First-principles data

Crystal  Space group  Case  Method  Remark  ρ(300 K) [μΩ cm]  lab value
B2 CuPd  Pm-3m  at 10 GPa  DFT (r2SCAN)  -  3.3  CuPd (Pm-3m) at ambient pressure: resistivity 5.48 μΩ cm (polycrystal, 295 K, resistometry)
Pd  Fm-3m  at 2 GPa  DFT (PBEsol)  -  7.9  Pd (Fm-3m) at ambient pressure: resistivity 10.8 μΩ cm (bulk value)
body-centered cubic V  -  +0.75% biaxial strain in the (110) plane  DFT (r2SCAN)  doubtful  30.6  unstrained V (Im-3m): resistivity 20.2 μΩ cm (300 K)
hexagonal close-packed Ba  -  -  DFT (PBEsol)  doubtful  64.4  Ba (Im-3m): resistivity 36 μΩ cm (293 K, electrical conductivity)